| compound | symmetry | system | method | remark | result | lab value |
|---|---|---|---|---|---|---|
| RbKCaPbO4 | P2/m | - | SevenNet-l3i5 (machine-learned potential) | - | G_Hill 35.11 GPa; polycrystalline Young's modulus (Hill) 89.16 GPa; highest Gamma-point phonon wavenumber of the calculated cell 452.9 1/cm; mixing energy relative to K2CaPbO4 and Rb2CaPbO4 in the P2/m structure 14.68 meV per atom; Hill-averaged Poisson ratio 0.270; polycrystalline longitudinal elastic wave velocity v_l 4.581 km/s | - |
| Ba2PtCuN | P4/mmm | - | HSEsol | - | wavenumber of the lowest-lying optical phonon at the Brillouin zone centre (negative if imaginary) 42.63 1/cm | - |
| ZrPtPdMg | F-43m | - | DFT (r2SCAN) | - | ρ 10.04 g cm⁻³; ⟨d_NN⟩ 2.819 Å; unit cell dimension a 6.511 Å; Mg-site bond length averaged over the 8 nearest neighbours 2.819 Å | - |
| La2Zn2PSbO2 | P4mm | +3% uniaxial deformation along [100], cell otherwise fixed | DFT-PBEsol | - | strain energy 7.729 meV per atom; uniaxial stress σ (positive in tension) 4.145 GPa | - |
| NbP2 | C2/m | uniaxially strained by +1.2% along [010] | DFT (r2SCAN) | - | volume per atom 16.2 Å3/atom | - |
| Sc3CoAl3Ga2 | P-62m | - | MACE-MPA-0 (machine-learned potential) | - | G_Hill 62.53 GPa; polycrystalline Young's modulus (Hill) 154.0 GPa; elastic stiffness c11 163.6 GPa; elastic stiffness c12 46.74 GPa; elastic stiffness c13 70.54 GPa; elastic stiffness c33 157.5 GPa | - |
| SnPtS2Te2 | P3m1 | biaxially strained by -1% in the (0001) plane | rVV10 | doubtful: it relaxed to a cell whose proportions differ from the given one's by over 8%; without LO-TO splitting | highest optical phonon frequency at Γ 266 1/cm | - |
| zinc-blende BAs | - | uniaxially strained by +3% along [001] | AM05 | - | calculated E_g^dir 3.036 eV | unstrained BAs (F-43m): smallest direct gap = 4.12 eV (298 K, ellipsometry) |
| La3HfSc2Ga6 | Cmmm | - | HISS | - | volume per atom 22.3 Å3/atom | - |
| Ta2AlC MAX phase | P63/mmc | -2% biaxial strain in the (11-20) plane | LAK | - | electronic density of states near the Fermi level (within about 0.2 eV) 0.276 states/eV per atom | - |
| CuO | P42/mmc | - | DFT-PBEsol | - | elastic stiffness c13 146.1 GPa; elastic stiffness c33 376.8 GPa; elastic stiffness c44 9.16 GPa; Hill-averaged Poisson ratio 0.434 | CuO (C2/c): Poisson's ratio = 0.31 (polycrystal, measured elastic data extrapolated to full density) |
| NbOCl2Br | C2/m | at 4 GPa | r²SCAN+D3(BJ) | - | maximum first-shell O–neighbour separation r_max 1.898 Å; ΔV/V -13.40 % | - |
| Sn2Se3 | R-3m | - | DFT (LDA) | - | elastic stiffness c33 49.95 GPa; elastic stiffness c44 9.36 GPa; Hill-averaged Poisson ratio 0.342 | - |
| ScWO4 | Cmmm | keeping the DyWO4 lattice | DFT (r2SCAN) | doubtful: the cells may be in different spin or electronic states, so their differences needn't come from the stated change | electronic density of states near the Fermi level (within about 0.2 eV) 0.545 states/eV per atom | - |
| Mg2V3O8 | P63mc | keeping the Mg2Mo3O8 lattice | hybrid DFT (HSE06) | - | maximum local spin moment 0.857 μ_B | - |
| Hf2RuPd | P4/mmm | - | DFT-PBEsol | - | elastic stiffness c13 158.3 GPa; elastic stiffness c33 228.2 GPa; elastic stiffness c44 64.06 GPa; unscreened plasma energy averaged over polarisation directions 5.533 eV; ħω_p,ab 5.079 eV; ω_p ∥ c 6.344 eV | - |